crystal, symmetry, case, experiment, theory, remark, result
ordered AlP₀.₇₅As₀.₂₅, Cm, -, -, PBE0@PBE, -, calculated band gap 2.81 eV
CdH₂O₂, -, 2D sheet, -, LDA+U, -, electron affinity 2.43 eV
HgS, P63mc, -, HgS (F-43m): volume 25.05 Å³/atom (diffraction), Stillinger-Weber (force field), -, volume 25.1 Å³ per atom
HO, P4₁2₁2, -, -, r2SCAN+D3(BJ), doubtful, electron effective mass 2.27 electron masses